Formula  Space group  System  lab value  Functional  Result
Ga5P2AsSb2  Cm, No. 8  -1.5% [001] uniaxial strain  -  PBEsol  length of lattice vector a 13.45 Å; lattice parameter b 4.082 Å; c lattice constant 9.792 Å; calculated density 5.156 g cm⁻³; mean nearest-neighbor separation 2.422 Å; minimum first-shell coordination distance d_min of Ga 2.350 Å
Li2TaNbO6  R-3  -3% biaxial strain in the (0001) plane  -  PBEsol  length of lattice vector a 5.011 Å; c lattice constant 14.03 Å; calculated density 6.264 g cm⁻³; mean nearest-neighbor separation 1.934 Å; minimum first-shell coordination distance d_min of Li 1.924 Å; largest Li–ligand distance in the first coordination shell 1.924 Å
La2ScTiO6  P4/mmm, No. 123  2 GPa  -  PBE  length of lattice vector a 4.005 Å; c lattice constant 7.995 Å; calculated density 6.042 g cm⁻³; mean nearest-neighbor separation 2.149 Å; minimum first-shell coordination distance d_min of O 1.942 Å; largest O–ligand distance in the first coordination shell 2.055 Å
tungsten disulphide  P63/mmc, No. 194  +3.6% (0001) biaxial strain  unstrained WS2 (2H, P63/mmc): a = 3.154 Å; unstrained WS2 (hexagonal, P63/mmc): density 7.5 g/cm³ (298 K)  PBE+D3(BJ)  length of lattice vector a 3.267 Å; c lattice constant 12.00 Å; calculated density 7.426 g cm⁻³; mean nearest-neighbor separation 2.433 Å; minimum first-shell coordination distance d_min of S 2.433 Å; largest S–ligand distance in the first coordination shell 2.433 Å
TaNbO5  P2/m  -1% biaxial strain in the (100) plane  -  PBEsol  length of lattice vector a 5.679 Å; lattice parameter b 3.523 Å; c lattice constant 11.86 Å; calculated density 4.951 g cm⁻³; mean nearest-neighbor separation 1.856 Å; minimum first-shell coordination distance d_min of Ta 1.817 Å
Sc2YAlO6  P-6m2  at 16 GPa  -  LDA  length of lattice vector a 3.361 Å; calculated density 4.561 g cm⁻³; mean nearest-neighbor separation 1.953 Å; avg. NN distance at the Y site (5 neighbors) 2.030 Å
K2Au3  Immm, No. 71  +2.4% (001) biaxial strain  K2Au3 (Immm): a = 4.875, b = 5.545, c = 10.004 Å (diffraction, on the paper's own axes)  r2SCAN  length of lattice vector a 5.022 Å; lattice parameter b 5.631 Å; c lattice constant 9.866 Å; calculated density 7.966 g cm⁻³; mean nearest-neighbor separation 3.027 Å; minimum first-shell coordination distance d_min of K 3.345 Å
gallium(II) telluride  -  2D sheet, uniaxial strain of +4% in the sheet plane, transverse to the shortest primitive vector  -  PBEsol  length of lattice vector a 4.076 Å; lattice parameter b 24.29 Å; mean nearest-neighbor separation 2.553 Å; out-of-plane distance between the outermost atoms 5.295 Å; minimum first-shell coordination distance d_min of Ga 2.414 Å; largest Ga–ligand distance in the first coordination shell 2.707 Å
C54 titanium digermanide  -  -2.25% (001) biaxial strain  TiGe2 (Fddd): a = 8.618, b = 5.037, c = 8.796 Å (powder XRD, on the paper's own axes); unstrained TiGe2 (TiSi2 type, Fddd): density 6.69 g/cm³ (X-ray)  r2SCAN  length of lattice vector a 4.931 Å; lattice parameter b 8.429 Å; c lattice constant 8.830 Å; calculated density 6.991 g cm⁻³; mean nearest-neighbor separation 2.624 Å; minimum first-shell coordination distance d_min of Ge 2.624 Å
SrMg2CO  P3m1, No. 156  -  -  PBEsol  length of lattice vector a 3.735 Å; c lattice constant 6.405 Å; calculated density 3.524 g cm⁻³; mean nearest-neighbor separation 2.316 Å; minimum first-shell coordination distance d_min of Mg 2.226 Å; largest Mg–ligand distance in the first coordination shell 2.237 Å
ordered SnS0.5Se0.5  Amm2, No. 38  2 GPa  -  rVV10  length of lattice vector a 4.213 Å; lattice parameter b 4.191 Å; c lattice constant 11.57 Å; calculated density 5.666 g cm⁻³; mean nearest-neighbor separation 2.687 Å; minimum first-shell coordination distance d_min of Sn 2.617 Å
VFeP2S6  C2, No. 5  4 GPa  -  rVV10  length of lattice vector a 5.730 Å; lattice parameter b 10.31 Å; c lattice constant 6.323 Å; calculated density 3.355 g cm⁻³; mean nearest-neighbor separation 2.124 Å; minimum first-shell coordination distance d_min of Fe 2.377 Å
Sn3Ge2C9  R3m, No. 160  -  -  rev-vdW-DF2  length of lattice vector a 3.009 Å; c lattice constant 64.19 Å; calculated density 6.031 g cm⁻³; mean nearest-neighbor separation 1.819 Å; minimum first-shell coordination distance d_min of Ge 1.894 Å; largest Ge–ligand distance in the first coordination shell 1.989 Å
Cs2SnBrClI4  I4mm, No. 107  -  -  r2SCAN  length of lattice vector a 8.227 Å; c lattice constant 11.36 Å; calculated density 4.352 g cm⁻³; mean nearest-neighbor separation 3.024 Å
ordered In0.75Ga0.25As  P-43m, No. 215  +1.6% [111] uniaxial strain  -  PBE  length of lattice vector a 6.099 Å; calculated density 5.228 g cm⁻³; mean nearest-neighbor separation 2.587 Å; minimum first-shell coordination distance d_min of In 2.673 Å; largest In–ligand distance in the first coordination shell 2.690 Å; strain averaged over the two transverse directions -0.319 %
HfZr2S3Se3  P3m1  -1.5% uniaxial strain along [11-20]  -  r2SCAN+D3(BJ)  length of lattice vector a 3.706 Å; c lattice constant 18.09 Å; calculated density 5.404 g cm⁻³; mean nearest-neighbor separation 2.587 Å; minimum first-shell coordination distance d_min of Zr 2.549 Å; largest Zr–ligand distance in the first coordination shell 2.695 Å
TiZr2N3  P-3m1, No. 164  -  -  PBE  length of lattice vector a 3.178 Å; c lattice constant 7.745 Å; calculated density 6.674 g cm⁻³; mean nearest-neighbor separation 2.228 Å
ordered Sn0.5Si0.5O2  Pc, No. 7  +1.5% (001) biaxial strain  -  r2SCAN  length of lattice vector a 5.315 Å; lattice parameter b 5.383 Å; c lattice constant 9.079 Å; calculated density 3.323 g cm⁻³; mean nearest-neighbor separation 1.677 Å; minimum first-shell coordination distance d_min of O 1.624 Å
Zr2Ti2CN3  R3m, No. 160  -  -  r2SCAN  length of lattice vector a 3.152 Å; c lattice constant 30.77 Å; calculated density 6.251 g cm⁻³; mean nearest-neighbor separation 2.199 Å
TlAsGe2N4  I-4, No. 82  4 GPa  -  PBEsol  length of lattice vector a 5.174 Å; c lattice constant 7.945 Å; calculated density 7.503 g cm⁻³; mean nearest-neighbor separation 1.984 Å
double perovskite strontium magnesium tungstate  I4/m, No. 87  -  a = 5.585, c = 7.946 Å (powder X-ray diffraction)  LDA  length of lattice vector a 5.497 Å; c lattice constant 7.902 Å; calculated density 6.668 g cm⁻³; mean nearest-neighbor separation 2.054 Å
Ga3PAs2  Pmm2, No. 25  +3% (100) biaxial strain  -  PBEsol  length of lattice vector a 3.898 Å; lattice parameter b 12.21 Å; c lattice constant 5.737 Å; calculated density 4.744 g cm⁻³; mean nearest-neighbor separation 2.429 Å; minimum first-shell coordination distance d_min of P 2.399 Å
CoNi2GeSi2  Pm, No. 6  +1.5% (001) biaxial strain  -  PBEsol  length of lattice vector a 4.799 Å; lattice parameter b 3.251 Å; c lattice constant 9.055 Å; calculated density 7.174 g cm⁻³; mean nearest-neighbor separation 2.344 Å; minimum first-shell coordination distance d_min of Ge 2.372 Å
Na2Fe2Ge2O7  Ama2  -  -  PBE+U  length of lattice vector a 14.21 Å; lattice parameter b 9.852 Å; c lattice constant 5.323 Å